DFT results

Calculations on ZrRu6P4 in P-6m2, No. 187 with GGA-PBEsol yield an average volume per atom of 13 Å³ per atom.

With r2SCAN+rVV10, we obtain for WRe2Se4 in P-1 an average volume per atom of 21 Å³ per atom.

With r²SCAN, we obtain for B2 RhAl in Pm-3m an average volume per atom of 13 Å³ per atom.

Calculations on LaCuAs2 in Fmm2, No. 42 with r²SCAN yield an average volume per atom of 21 Å³ per atom.

With r²SCAN, we obtain for CaScPt in I4/mmm, No. 139 an average volume per atom of 24 Å³ per atom.

Calculations on ZrAsP in P4/nmm, No. 129 with LDA yield an average volume per atom of 17 Å³ per atom.

Calculations on CsHf3ZrN5 in R3m, No. 160 with r2SCAN+rVV10 yield an average volume per atom of 14 Å³ per atom.

Calculations on InSiS3 in C2/m with HSE06+D3 yield an average volume per atom of 21 Å³ per atom.

With r²SCAN, we obtain for Zn2SiO4 in Fddd, No. 70 an average volume per atom of 14 Å³ per atom. In experiments on Zn2SiO4 (R-3), the volume is 12.52 Å³/atom (diffraction).

With r²SCAN, we obtain for Sr3PO4N in P6_3mc, No. 186 an average volume per atom of 15 Å³ per atom.

With r2SCAN+rVV10, we obtain for half-Heusler HfRhSb an average volume per atom of 20 Å³ per atom.

Calculations on YIr4B4 in P4_2/n, No. 86 with r²SCAN yield an average volume per atom of 13 Å³ per atom.

Calculations on Ba2Ru in Fm-3m (no spin) with r2SCAN+rVV10 yield an average volume per atom of 33 Å³ per atom.

With GGA-PBE, we obtain for AcPt3Ge2 in P6/mmm, No. 191 an average volume per atom of 20 Å³ per atom.

With r²SCAN, we obtain for NaBa2VO5 in Pnma, No. 62 an average volume per atom of 16 Å³ per atom.

Calculations on Gd2CuAuPb2 in P3m1 with r²SCAN yield an average volume per atom of 24 Å³ per atom.